Simulation summary

| Crystal | Symmetry | Case | measured | Functional | Remark | Result |
|---|---|---|---|---|---|---|
| layered lithium nickel oxide | R3̄m | - | - | PW91 | - | electronic DOS in a window of about ±0.2 eV centered on the Fermi energy 0.609 states/eV per atom; avg. Fermi velocity vF 1.580 10⁵ m/s; spin polarization near the Fermi level 100 %; maximum local spin moment 0.797 μ_B |
| SnCdTe₂ | R3̄m | - | - | GGA-PBEsol | - | volumetric mass density 6.976 g/cc; average nearest-neighbor distance 3.046 Å; lattice parameter a 4.365 Å; unit-cell parameter c 21.05 Å; mean distance d_avg of the 6 nearest atoms from the Cd site 3.022 Å |
| GeBi₂Se₄ | R3̄m | - | - | rev-vdW-DF2 | - | electronic DOS in a window of about ±0.2 eV centered on the Fermi energy 0.445 states/eV per atom |
| ZrTi₃Si₄ | Cmc2₁ | - | - | MACE-MPA-0 (machine-learned potential) | - | Hill shear modulus 86.82 GPa; VRH Young's modulus 216.8 GPa; ν_VRH 0.249; polycrystalline longitudinal sound velocity 7.493 km/s; transverse sound velocity vt of the polycrystalline aggregate 4.334 km/s; elastic-constant Debye temperature TD 573.3 K |
| Pb₂BiNbO₆ | P4/mmm | - | - | revTPSS | - | electronic DOS in a window of about ±0.2 eV centered on the Fermi energy 0.201 states/eV per atom |
| CuAu-ordered InGaSb₂ | - | - | - | GGA-PBEsol | - | volumetric mass density 5.634 g/cc; average nearest-neighbor distance 2.706 Å |
| rutile germanium dioxide | P4₂/mnm | - | - | GGA-PBEsol | - | me* 0.23 m0 |
| 3C-SiC | F-43m | +2.4% uniaxial strain along [001], other dimensions held | - | EDIP (force field) | - | lowest q = 0 optical phonon frequency ν_opt (minus sign if imaginary) 1058 cm-1 |
| potassium iodide | Cmcm | - | KI (rocksalt, Fm-3m): band gap = 6.0 eV | HSE06@PBE | - | calculated direct band gap 4.675 eV |
| BaPbTi2O6 | Pmm2 | +2% uniaxial strain along [001] | - | GGA-PBEsol | doubtful | me* 0.70 m0 |
| Sr₂TiZrO₆ | P4/mmm | cell parameters taken from Ca₂TiZrO₆ | - | r2SCAN meta-GGA | doubtful | orientationally averaged effective hole mass (harmonic average) 1.286 m0 |
| InGaP₂ | P3m1 | - | - | PBE+D3(BJ) | - | enthalpy of formation -0.27 eV/atom |
| MnCoPdNi | Pmmm | -0.5% (001) biaxial strain | - | DFT-LDA | - | total magnetic moment per atom 1.26 μB per atom |
| NbW₃S₃Se₅ | Cm | -1.5% strain along [001], no Poisson relaxation | - | GFN1-xTB (tight binding) | - | electronic DOS in a window of about ±0.4 eV centered on the Fermi energy 0.305 states/eV per atom; E_strained − E_unstrained 2.060 meV atom⁻¹; applied uniaxial stress (σ > 0 for tension) -2.547 GPa |
| B₄N₃P | P6̄m2 | - | - | GFN1-xTB (tight binding) | doubtful: it relaxed to a cell whose proportions differ from the given one's by over 8% | elastic constant C44 2.96 GPa; ν_VRH 0.327 |
| zinc-blende GaAs | F-43m | +2% uniaxial strain along [110] | unstrained GaAs (zincblende, F-43m): band gap = 1.42 eV (300 K, spectroscopic ellipsometry) | PBEsol0 | - | calculated direct band gap 1.334 eV |
| Zr₂TaNb₂N₅ | Imm2 | uniaxial [100] strain of +3% | - | r2SCAN meta-GGA | - | calculated band-gap energy 0.00 eV |
| TiTaSiGe | Pmmm | +2% equibiaxial strain in (001), other strain components zero | - | GGA-PBEsol | - | electronic DOS in a window of about ±0.2 eV centered on the Fermi energy 0.488 states/eV per atom; E_strained − E_unstrained 11.75 meV atom⁻¹; mean in-plane normal stress in the tension-positive convention 5.986 GPa |
| Pb₃ZrTi₂O₉ | Pm | +3.6% (001) biaxial strain | - | GGA-PBE | - | orientationally averaged effective hole mass (harmonic average) 0.583 m0 |
| ScLuO₃ | P3m1 | at a pressure of 10 GPa | - | GGA-PBEsol | - | lattice parameter a 3.413 Å; unit-cell parameter c 5.423 Å; volumetric mass density 8.131 g/cc; average nearest-neighbor distance 2.110 Å; mean distance d_avg of the 7 nearest atoms from the Lu site 2.228 Å |
| SnS2 | - | sheet, +3% biaxial strain in its plane | - | GGA-PBEsol | - | lowest q = 0 optical phonon frequency ν_opt (minus sign if imaginary) 191.9 cm-1 |
| Co₃Cu₃Sn₂ | Amm2 | - | - | GGA-PBEsol | - | longest Sn bond length in the first coordination shell 2.696 Å |
| Pd₃Bi₂AlI₂ | I4̄m2 | cell parameters taken from Pd₃In₂AlI₂ | - | GGA-PBE | - | electronic DOS in a window of about ±0.2 eV centered on the Fermi energy 0.355 states/eV per atom |
| AlIn₄GaTe₃Se₃ | - | nanosheet | - | r2SCAN meta-GGA | doubtful | E_vac − E_CBM 3.78 eV |
| B3 zinc oxide | - | - | ZnO (zincite, P63mc): bulk modulus = 142.6 GPa (single crystal, 298 K, adiabatic, constant electric field) | GGA-PBE | - | B0 127 GPa |
| MgCdO₂ | P4/nmm | - | - | HSE06@PBE | - | calculated band-gap energy 2.05 eV |
| KLiZrN₂ | P4̄m2 | - | - | GGA-PBE | - | V/N 17.9 Å³ per atom |
| GeSi₄C₅ | R3m | at a pressure of 2.5 GPa | - | GGA-PBEsol | - | volume change -1.626 % |
| Ti₂TaAl₃ | P4/mmm | - | - | SevenNet-l3i5 (machine-learned potential) | - | B0 125 GPa |
| Hf3Al3C5 | P63/mmc | +1% biaxial strain in the (0001) plane, other dimensions held | - | GGA-PBEsol | - | average nearest-neighbor distance 2.135 Å; smallest first-neighbour distance of carbon 1.929 Å; longest C bond length in the first coordination shell 2.351 Å |
| Bi2O2Se | I4/mmm | - | - | GGA-PBE | - | lowest q = 0 optical phonon frequency ν_opt (minus sign if imaginary) 23.85 cm-1 |
| Li₂NbBiO₆ | R3 | +3.6% (0001) biaxial strain | - | MACE-MPA-0 (machine-learned potential) | - | V/N 13.2 Å³ per atom |